DFT results

CoCuTe2 (P3m1, trigonal) by r²SCAN+rVV10 => largest atomic moment 0.72 μB, magnetisation 0.06 T, size of the spin polarisation at Fermi level 30 %, lead of parallel spins over the best other order 18.9 meV per magnetic atom
NaBaLaWO6 (Pc) by HSE06 hybrid DFT => volume 14 Å³ per atom
Co2CuBeSi4 (R-3m) by r2SCAN meta-GGA => net moment 0.0 μB per atom
Ni21Sn2B6 (Fm-3m) by r2SCAN meta-GGA => volume 10 Å³ per atom
S4Si2Te3Zr2 (P-1, triclinic) by the study of doping limits (r²SCAN+rVV10, against HSE06's band edges) => n-type doping limit below the conduction-band bottom -0.69 eV
HfS3Sn (R-3, rhombohedral) by HSE06+D3 => volume 23 Å³ per atom [observed: HfS3Sn (Pnma): volume = 23.42 Å³/atom (diffraction)]
Cu3S4 (P63/m) by r2SCAN meta-GGA => energy of formation 0.0 eV per atom
Zr6IrGa2 (P-62m) by r2SCAN meta-GGA => shear modulus 54 GPa, Young's modulus 140 GPa
BeFeSi (I4mm, tetragonal) by HSE06 hybrid DFT => computed least direct gap 2.09 eV
Cu2MoO6 (P4_2/mnm, tetragonal) by r²SCAN+U => energy of formation -1.1 eV per atom
AlInSe3 (P6_1, hexagonal), (11-20) face, against: water by band alignment (HSE06, as a correction to r²SCAN+rVV10) (remark: about 0.4 eV less on a face of like energy) => margin for making oxygen at pH 7 by HSE06 1.21 eV
O5Ta4 (Cmmm, orthorhombic) by r2SCAN meta-GGA => energy of formation -2.4 eV per atom
CMg2Ti2 (P-3m1, trigonal) by r2SCAN meta-GGA => density 3.12 g/cm³, energy above competing phases -2 meV/atom, cohesive energy 4.53 eV/atom, states at Fermi level 0.47 per eV per atom
LiMg7N8Sr3Y (P3m1, trigonal) by r2SCAN meta-GGA => electronic permittivity by r2SCAN 5.49
AgMg15O16 (I4/mmm, tetragonal) by r2SCAN meta-GGA => overpotential of oxygen evolution 0.98 V, free energy of the step from OH to O 2.00 eV, free energy of adsorbed OH 2.21 eV, distance from 1.6 eV of the free energy of the step from OH to O 0.40 eV
Cl2F5LaPb2 (C2/m, monoclinic) by r²SCAN+rVV10 => volume 17 Å³ per atom
Ni8GaAl (R-3m) by r2SCAN meta-GGA => shear modulus 88 GPa, Young's modulus 232 GPa
B2 CoAl (Pm-3m), no spin by r2SCAN meta-GGA => volume 11 Å³ per atom
AsHf5Sb3 (P6_3/mcm, hexagonal) by r2SCAN meta-GGA => net moment 0.0 μB per atom
MgN4SiZnZr (Pc, monoclinic), point defect C(N) by r²SCAN, against HSE06's band edges => defect's donor level, below the conduction-band bottom 3.45 eV, defect's acceptor level, above the valence-band top 1.34 eV, defect's deepest level, from the nearer band edge 1.34 eV, peak energy of the acceptor's emission 2.18 eV, defect's classical barrier to capture 2.02 eV
CsLiSn2 (P-1, triclinic) by r²SCAN+rVV10 => volume 36 Å³ per atom
AlBaFO4Sr2 (I4/mcm, tetragonal) by HSE06 hybrid DFT => computed band gap 6.1 eV
Be2Te3Zn (Cc, monoclinic), point defect Sb(Te) by r²SCAN+rVV10, against HSE06's band edges => defect's acceptor level, above the valence-band top 0.59 eV, defect's deepest level, from the nearer band edge 0.59 eV
Mo3N4 (P63/m) by r2SCAN meta-GGA => net moment 0.0 μB per atom